DFT results

[WC] ordered In0.5Ga0.5N (P3m1): computed band gap E_g = 0.3 eV; vs lab value: In0.5Ga0.5N (alloy, wurtzite, P63mc): band gap = 1.75 eV (film, 295 K, optical absorption)
[DFT-PBEsol] BiIn2Pd2 (P3m1): computed band gap E_g = 0.0 eV
[HSE06+D3(BJ)] ordered Mg0.25Cd0.25Zn0.5S (P3m1), (0001) biaxial strain, ε = +1.5%: computed band gap E_g = 2.8 eV
[PBE+D3(BJ)] γ-Ge3N4 (Fd-3m): computed band gap E_g = 2.0 eV
[HSE06@PBE] ordered WS1.25Se0.75 (Pm), (001) biaxial strain, ε = +3%: computed band gap E_g = 0.9 eV
[LAK] Ag: computed band gap E_g = 0.0 eV; vs lab value: band gap = 0 eV (a metal, no gap)
[DFT-HSE06] GaLaO3 (Pm-3m): computed band gap E_g = 4.7 eV; vs lab value: GaLaO3 (Pnma): band gap = 4.4 eV
[HSE06@PBE] GaTe, sheet, on the lattice of GaSe: computed band gap E_g = 1.4 eV
[MS2] SnGe2Sb2Se6 (R3m): computed band gap E_g = 0.0 eV
[PBE0] calcite-type CO3Sr: computed band gap E_g = 7.4 eV
[rSCAN] Al8CoY2 (P4/mmm), at p = 15 GPa: computed band gap E_g = 0.0 eV
[r2SCAN+rVV10] Hf2MoSi4Ti (Pm), (001) biaxial strain, ε = +2%: computed band gap E_g = 0.0 eV